- CdZn2Te3 in C2221, No. 20: PET-OMAD-S+D3(BJ) (machine-learned potential) incompressibility 51 GPa
- BaCaHf2O6 in P4/mmm, No. 123: SevenNet-l3i5 (machine-learned potential) incompressibility 162 GPa
- ScCuSTe in Pmm2, No. 25: PET-OMat-S (machine-learned potential) incompressibility 35 GPa
- Co3Ni4Ge4 in P3m1, No. 156: PET-OMat-S (machine-learned potential) incompressibility 166 GPa
- MgAgAs-type LuAuSn: PBE incompressibility 84 GPa
- TiNiSi4 in R-3m: PBEsol incompressibility 142 GPa
- ε-FeSi in P213: PBEsol incompressibility 240 GPa; vs measured: bulk modulus 168.9 GPa (ultrasonic interferometry with synchrotron X-rays)
- ZnZrSb2 in R3m, No. 160: PET-OMAD-S (machine-learned potential) incompressibility 45 GPa
- BaTaO3 in Pm-3m, No. 221: CHGNet 0.3.0 (machine-learned potential) incompressibility 142 GPa
- NiAg in P-6m2, No. 187: PET-OMat-S (machine-learned potential) incompressibility 129 GPa
- Si7C in P-43m: PET-OMat-S (machine-learned potential) incompressibility 102 GPa
- ScNbGe2 in Pmn21: PET-OMat-S (machine-learned potential) incompressibility 116 GPa
- ZrGeSi2O8 in C2, No. 5: rigid-ion Morse (force field) incompressibility 3 GPa
- zinc-blende BeS in F-43m: PBE incompressibility 93 GPa; vs measured: bulk modulus 105 GPa
- SrCdSnH2 in P3m1: MACE-MPA-0 (machine-learned potential) incompressibility 42 GPa
- Sn2GeSi in P3m1, No. 156: SevenNet-0 (machine-learned potential) incompressibility 47 GPa